Calculated properties

r2SCAN meta-GGA gives Li2VF5 (space group C2/c) a maximum local spin moment of 1.870 μ_B.
GGA-PBEsol predicts that hexagonal VSe (space group P6₃/mmc) has a net magnetic moment μ of 1.03 μB/atom.
PET-OMAD-S (machine-learned potential) gives rhombohedral SrHg₄S₅ (space group R3̄m) a ΔHf of -0.46 eV atom⁻¹.
SevenNet-0 (machine-learned potential) gives orthorhombic Ba₂CaFeO₄ (space group Pmmm) (remark: without LO-TO splitting) a top zone-centre optical mode of 519 cm^-1.
PET-OMat-S (machine-learned potential) gives orthorhombic Co₃PdB₂ (space group Fmm2) (remark: without LO-TO splitting) a top zone-centre optical mode of 493 cm^-1.
r2SCAN meta-GGA gives Ti3IrSi4 (space group Pm) (-0.75% uniaxial strain along [100]) a longest Si bond length in the first coordination shell of 2.723 Å and a mean transverse strain ε_trans of 0.238 %.
LAK gives rhombohedral ordered Sc₀.₈In₀.₂N (space group R3̄m) (remark: doubtful: it includes the strain energy of another functional's geometry) a ΔHf of -1.66 eV atom⁻¹.
r2SCAN meta-GGA gives monoclinic Cd₄CoO₅ (space group C2/m) a net magnetic moment μ of 0.00 μB/atom.
GGA-PBEsol gives a 2D form of YInTe₂Cl₂ (biaxial in-plane strain ε = +1.2%) (remark: doubtful) an IP of 5.85 eV.
GGA-PBEsol predicts that tetragonal ThRu₂Ge₂ (space group I4/mmm) (under uniaxial strain of +0.8% in the [110] direction) has a lowest optical-branch frequency at the BZ center (negative for an imaginary mode) of 89.24 cm^-1.
B3LYP gives cubic perovskite BaTiO₃ (under biaxial strain of -1.2% in the (001) plane) a computed electronic band gap of 3.32 eV. When unstrained BaTiO3 (Pm-3m) is measured, the band gap is 3.41 eV (thermal gap from high-temperature equilibrium conductivity (above 600 C), conductivity minimum vs PO2).
GGA-PBE gives trigonal ordered ZnSe₀.₅Te₀.₅ (space group P3m1) (under biaxial strain of -0.75% in the (112̄0) plane) an a of 4.194 Å, a unit-cell parameter c of 6.863 Å, a density ρ of 5.321 g/cc, a mean NN distance of 2.525 Å, a shortest center-to-vertex distance in the Te coordination polyhedron of 2.617 Å and a longest Te bond length in the first coordination shell of 2.664 Å.
rigid-ion Morse (force field) predicts that orthorhombic SnSi₂O₆ (space group C222) has a volume of 16.8 A^3/atom.
GGA-PBE gives trigonal MgZn₂O₃ (space group P3m1) (pressure: 4 GPa) a computed smallest valence-to-conduction band gap at the same k-point of 1.356 eV. When MgZn2O3 (alloy, P63mc) is measured, the band gap is 3.99 eV (film, optical transmission).
DFT-LDA predicts that YLuAl2O6 (space group I-42m) has a computed electronic band gap of 3.72 eV.
PET-OMat-S (machine-learned potential) predicts that trigonal PbHgSSe (space group P3m1) has a C11 of 43.32 GPa, a C12 of 28.52 GPa, a C13 of 31.24 GPa, a C33 of 45.48 GPa and a C44 of -4.15 GPa.
DFT-LDA predicts that MnFeCo3Ni3 (space group R-3m) (remark: doubtful: it includes the strain energy of another functional's geometry) has a ΔHf of 0.02 eV atom⁻¹.
r2SCAN meta-GGA gives trigonal CSi₃ (space group P3m1) (under biaxial strain of -0.5% in the (0001) plane) a lattice strain perpendicular to the (0001) planes of 0.225 %.
PET-OMAD-S (machine-learned potential) predicts that orthorhombic ordered W₀.₅Mo₀.₅ (space group Ama2) (under biaxial strain of +1.2% in the (010) plane) has a strain energy of 5.686 meV/atom and an average of the two in-plane principal stresses (tension taken as positive) of 4.725 GPa.
GGA-PBEsol gives YScAlN3 (space group Cm) (+2% uniaxial strain along [010]) a harmonic mean of the directional hole effective masses of 0.424 m₀, a strain energy of 3.918 meV/atom and a longitudinal stress in uniaxial tension (+) or compression (−) of 5.604 GPa.
SevenNet-0+D3(BJ) (machine-learned potential) gives NaLiTe2 (space group P63/mmc) (at 1.5 GPa) (remark: doubtful: it relaxed to a cell whose proportions differ from the given one's by over 8%) a lowest optical-branch frequency at the BZ center (negative for an imaginary mode) of 17.13 cm^-1.
GGA-PBE gives a 2D form of WMoSe₃Te (in-plane uniaxial ε = +1.5%, ⊥ shortest lattice translation, other dimensions kept constant) a mean NN distance of 2.579 Å, a thickness between the outermost atoms of 3.538 Å, a shortest center-to-vertex distance in the Te coordination polyhedron of 2.717 Å and a longest Te bond length in the first coordination shell of 2.737 Å.
vdW-DF-cx predicts that trigonal MgGe₂SiO₅ (space group P3m1) (remark: doubtful: it includes the strain energy of another functional's geometry) has a ΔHf of -1.65 eV atom⁻¹.
HSE06+D3(BJ)-ATM gives 3C-GeC (under uniaxial strain of +3.6% in the [111] direction) a computed smallest valence-to-conduction band gap at the same k-point of 3.708 eV.
GGA-PBEsol gives monoclinic ordered PbSe₀.₄Te₀.₆ (space group C2/m) a computed smallest valence-to-conduction band gap at the same k-point of 0.377 eV.
GGA-PBEsol predicts that cubic Pd₃Hg (space group Pm3̄m) has a C44 of 64.79 GPa, a Poisson's ratio (Voigt–Reuss–Hill average) of 0.392, a longitudinal acoustic velocity (polycrystalline average) of 4.090 km s⁻¹, a vt (polycrystal) of 1.727 km s⁻¹ and a Debye temperature from elastic constants of 232.1 K.
r2SCAN meta-GGA predicts that tetragonal Ba₂CoNiSe₄ (space group P4mm) has a DOS near EF (about ±0.2 eV) of 0.573 states/eV per atom, an electron spin polarization in an energy window around EF of -12.95 % and a maximum local spin moment of 1.740 μ_B.
GGA-PBE gives monoclinic Ti₂HfMoC₄ (space group P2/m) (under uniaxial strain of +2.4% in the [001] direction) a longest Mo bond length in the first coordination shell of 2.226 Å and a mean transverse strain ε_trans of -0.493 %.
PBE+U gives tetragonal Gd₂Zr₂Co₄Ge₇ (space group I4/mmm) a maximum local spin moment of 6.920 μ_B.
r2SCAN meta-GGA predicts that Ba3HfTi2O9 (space group Pmm2) (+0.8% uniaxial strain along [010]) (remark: doubtful) has a harmonic mean of the directional hole effective masses of 1.300 m₀.
PET-OMat-S (machine-learned potential) gives InGaPAs (space group P3m1) a ΔHf of -0.28 eV atom⁻¹.
PET-OMAD-S (machine-learned potential) predicts that CuInTe2 (space group R3m) (-1.6% biaxial strain in the (0001) plane) has a volume of 28.9 A^3/atom. When unstrained CuInTe2 (I-42d) is measured, the volume is 29.33 Å³/atom (diffraction).